{"formula": "BeSb2", "sg": "C2/c", "xc": "r²SCAN and r²SCAN+rVV10", "static ε_r": 15.0}
{"formula": "Sr2ZnGe2O7", "sg": "P-421m", "xc": "DFT-r2SCAN", "static ε_r": 9.2, "observed": "static permittivity = 8.51 (polycrystal, microwave dielectric measurement)"}
{"formula": "tetragonal SnGeO4", "sg": "I4_1md", "xc": "DFT-r2SCAN", "static ε_r": 15.2}
{"formula": "SrGe(BO3)2", "sg": "R-3", "xc": "DFT-r2SCAN", "static ε_r": 8.9}
{"formula": "zircon-type ScPO4", "xc": "DFT-r2SCAN", "static ε_r": 11.0}
{"formula": "Cu2Mg(PO4)2", "sg": "P1", "xc": "r²SCAN and HSE06", "static ε_r": 7.4}
{"formula": "monoclinic SrP3", "sg": "C2/m", "xc": "DFT-r2SCAN", "static ε_r": 14.7}
{"formula": "Sr2CdWO6", "sg": "P21/c", "xc": "DFT-r2SCAN", "static ε_r": 22.1}
{"formula": "orthorhombic PtSiS", "sg": "Pca2_1", "xc": "DFT-r2SCAN", "static ε_r": 17.8}
{"formula": "Cd4Al6O12Te", "sg": "I-43m", "xc": "DFT-r2SCAN", "static ε_r": 7.0}
{"formula": "Ba(VO)2(PO4)2", "sg": "P21/c", "xc": "r²SCAN+U and HSE06", "static ε_r": 8.8}
{"formula": "monoclinic BiMgVO5", "sg": "P2_1/c", "xc": "DFT-r2SCAN", "static ε_r": 15.5}
{"formula": "cubic Cs2PbCl6", "sg": "Fm-3m", "xc": "r²SCAN and r²SCAN+rVV10", "static ε_r": 5.5}
{"formula": "ThOTe", "sg": "P4/nmm", "xc": "DFT-r2SCAN", "static ε_r": 22.2}
{"formula": "monoclinic C10H8O6Zn", "sg": "C2/c", "xc": "r²SCAN and r²SCAN+rVV10", "static ε_r": 4.1}
{"formula": "Ni2SiO4", "sg": "Fd-3m", "xc": "PBEsol+U", "static ε_r": 8.8, "observed": "Ni2SiO4 (olivine, Pnma): static permittivity = 7.04 (ceramic, microwave frequency, 95.7% dense, Hakki-Coleman resonator)"}
{"formula": "hexagonal RbSr(CO3)F", "sg": "P-6m2", "xc": "DFT-r2SCAN", "static ε_r": 6.9}
{"formula": "Mg2Sn3O8", "sg": "P63mc", "xc": "DFT-r2SCAN", "static ε_r": 9.0}
{"formula": "petedunnite (CaZnSi2O6)", "sg": "C2/c", "xc": "DFT-r2SCAN", "static ε_r": 9.2}
{"formula": "8H-ZnS", "xc": "DFT-r2SCAN", "static ε_r": 8.5, "observed": "ZnS (phase not stated): static permittivity = 8.32"}
{"formula": "Ba3Sc2O5F2", "sg": "I4/mmm", "xc": "DFT-r2SCAN", "static ε_r": 18.7}
{"formula": "triclinic Y2GeO4(CO3)", "sg": "P-1", "xc": "DFT-r2SCAN", "static ε_r": 11.6}
{"formula": "rhombohedral Cs2KVF6", "sg": "R-3m", "xc": "r²SCAN+U and HSE06", "static ε_r": 6.8}
{"formula": "CsHSeO4", "sg": "P21/c", "xc": "DFT-r2SCAN", "static ε_r": 5.8}
{"formula": "SrFe3O(PO4)3", "sg": "P21/m", "xc": "r²SCAN+U and HSE06", "static ε_r": 10.2}
{"formula": "rhombohedral Bi3O3(AsO4)", "sg": "R3m", "xc": "DFT-r2SCAN", "static ε_r": 25.4}
{"formula": "orthorhombic MgScRhO4", "sg": "Imma", "xc": "DFT-r2SCAN", "static ε_r": 12.1}
{"formula": "monoclinic MgIn2F4", "sg": "C2/c", "xc": "DFT-r2SCAN", "static ε_r": 16.1}
{"formula": "zinc blende ZnO", "xc": "DFT-r2SCAN", "static ε_r": 9.3, "observed": "ZnO (P63mc): static permittivity = 8.84 (compressional-mode transducer orientation)"}
{"formula": "orthorhombic RbFeS2", "sg": "Immm", "xc": "r²SCAN+rVV10 and HSE06", "remark": "has imaginary modes", "static ε_r": 8.0}
{"formula": "tetragonal CrHfF6", "sg": "I4/mmm", "xc": "r²SCAN+U and HSE06", "remark": "has imaginary modes", "static ε_r": 5.4}
{"formula": "triclinic GdRuO4", "sg": "P-1", "xc": "r²SCAN and HSE06", "static ε_r": 33.2}